Calculated properties

crystal	space group	case	method	remark	atomic volume [Å^3/atom]	observed
Sn4AgPd	P4/mmm	-	MACE-MPA-0 (machine-learned potential)	-	25	-
NiMnBaAs2	F222	-	SevenNet-l3i5 (machine-learned potential)	-	21	-
Al3In2As2Sb3	R3m	-	optB86b-vdW	-	29	-
AlCu2	Fm-3m	-	r2SCAN meta-GGA	-	15	-
Cu2HgSiSe4	I-42m	-4.5% biaxial strain in the (001) plane	PBEsol+D3(BJ)	-	21	-
Cu3VS3Se	R3m	+0.75% uniaxial strain along [11-20]	WC	-	20	-
SrCaSb	I4/mmm	-	HSE06 hybrid DFT	-	35	-
GaRu2Mn	R-3m	-	DFT (PBEsol)	-	13	-
LiNaSeO4	I-4	-	r2SCAN meta-GGA	-	15	-
HgTe	F-43m	-	PBEsol+D3(BJ)	-	33	volume 33.85 Å³/atom (diffraction)
Al2GaN3	P3m1	at a pressure of 4.5 GPa	WC	-	11	-
SnPb3O6	R-3	+2% [11-20] uniaxial strain	MACE-MPA-0+D3(BJ) (machine-learned potential)	doubtful	15	-
Sn3Ti2C5	P3m1	-	PET-MAD-S 1.6 (machine-learned potential)	-	15	-
CuTa2	I4/mcm	-	EAM (force field)	-	16	-
GaCoPdTi	F-43m	-	HSE06 hybrid DFT	-	14	-
NaCsPH	P3m1	at a pressure of 2 GPa	SG4	-	24	-